Compound	Space group	Theory	Result	measured
Au6 Hf1 Zr1	C2/m	r2SCAN	electronic density of states at the Fermi level N(EF) 0.48 per eV per atom	-
P4 Sc1 Y3	Cmmm	r2SCAN	Y 4d PDOS at EF (states/eV/Y atom) 0.079; Sc 3d PDOS at EF (states/eV/Sc atom) 0.082; P 3p PDOS at EF (states/eV/P atom) 0.074	-
Cs3 F6 N3 O9 Sb2	C2/c	r²SCAN + spin-orbit coupling	r²SCAN bandgap including SOC 3.67 eV	-
As1 Au1 F6	F-43m	r²SCAN shifted to the HSE06 gap	direct absorption onset at α = 10 μm⁻¹ 4.99 eV; absorption coefficient at 589 nm from direct transitions 0.00 per μm; theoretical maximum power conversion efficiency of a 0.5 μm thick solar cell from direct absorption 0.3 %	-
C1 Cs1 N7	P2_12_12_1	r2SCAN	volume 16.2 Å3/atom	volume 15.95 Å³/atom (200 K, diffraction)
Ir3 Mg2 Sb1	P-3m1	r2SCAN	shear modulus G 70.4 GPa; modulus of elasticity in tension 187 GPa; Poisson's ratio 0.33; crystal density 13.5 g/cc; bulk modulus 184 GPa; universal anisotropy index A^U 1.7	-
YNbO4	P2/c	r2SCAN	bulk modulus B0 162 GPa	-
F1 O1 Y1	Pnma	r2SCAN	C11 222 GPa; C12 76.4 GPa; C13 86.6 GPa; C22 216 GPa; C23 109 GPa; C33 183 GPa	-
Ge1 Ir1 La1	P6_3/mmc	r2SCAN	interband contribution to ε2 at 3 eV 12; interband contribution to ε2 at 5 eV 7.2	-
Cu1 Fe1 O6 Y2	P2_1/c	r²SCAN+U	average net Bader charge per Y atom 2.25 e; average net Bader charge per Cu atom 1.21 e; average net Bader charge per Fe atom 1.92 e; average net Bader charge per O atom -1.27 e	-
Ca2 Ge3 Pt7 Sc1	I-4m2	r2SCAN	spectral extent of optical hyperbolicity 0.00 eV; average imaginary part of the interband relative permittivity (800–2500 nm) 38	-
Ce2 F4 Se2 Sr1	I4/mmm	HSE06	computed direct band gap 2.16 eV	-
Ba6 O8 U1	Fm-3m	r²SCAN+U	main component Vzz of the EFG tensor at Ba 14.2 ×10²¹ V/m²; η of the EFG at Ba 0.55; Ba quadrupolar coupling constant CQ (absolute value) 81.0 MHz; position of the highest-frequency peak in the barium NQR spectrum 42.5 MHz; main component Vzz of the EFG tensor at U 0.00 ×10²¹ V/m²	-
Ag2 Ca1 Y3	Pmc2_1	r2SCAN	volume 27.9 Å3/atom	-
Sb1 Se3 Y4	I4/mmm	r²SCAN+rVV10	CIELAB lightness L* 44; CIELAB a* 19; yellowness (b*) -11; CIELAB chroma 22	-
K3Mo4O13F·3H2O	P-1	r²SCAN shifted to the HSE06 gap	direct absorption onset at α = 1 μm⁻¹ 4.76 eV; computed absorption threshold measured from the band-gap energy 0.01 eV; direct absorption onset at α = 10 μm⁻¹ 4.79 eV; absorption coefficient at 589 nm from direct transitions 0.00 per μm; theoretical maximum power conversion efficiency of a 0.5 μm thick solar cell from direct absorption 0.0 %	-
Li3TlIn2O6	C2/m	r2SCAN	valence-band hole effective mass at an angle of 2° to c 1.7 mₑ; valence-band hole effective mass at an angle of 2° to the reciprocal axis a* 3.0 mₑ; hole effective mass along b 3.3 mₑ	-
Mg6 O8 V1 Zn1	P4/mmm	r²SCAN+U	computed energy gap 1.47 eV	-
Br6 Ce1 Rb2	P2_1/c	r²SCAN+rVV10	ΔE(VB1–VB2) 0.00 eV	-
F3 K1	P2_12_12_1	r2SCAN	hole effective mass along b 13 mₑ; a-axis hole effective mass 17 mₑ; effective hole mass along the crystallographic c axis 26 mₑ	-
Ba2 Fe3 H1 O22 P6	P-1	r²SCAN+U	Pugh ratio (K/G) 1.86; vl 5.91 km s⁻¹; shear wave velocity 3.31 km s⁻¹; mean acoustic wave velocity 3.68 km s⁻¹; characteristic Debye temperature Θ 468 K; minimum lattice thermal conductivity κ_min 1.3 W/(m·K)	-
Ir5 Ti1	Cmmm	r2SCAN	Ti 3d PDOS at EF (states/eV/Ti atom) 0.47; Ir 5d PDOS at EF (states/eV/Ir atom) 0.78	-
KTlAgBr5	C2/c	r²SCAN+rVV10	centroid of the occupied Ag 4d PDOS (E_VBM = 0) -2.42 eV; Br 4p orbital occupancy per atom 5.4; centroid of the occupied Br 4p PDOS (E_VBM = 0) -2.60 eV	-
F5 Hf1 In1	P2_1/c	r2SCAN	crystal density 6.16 g/cc	-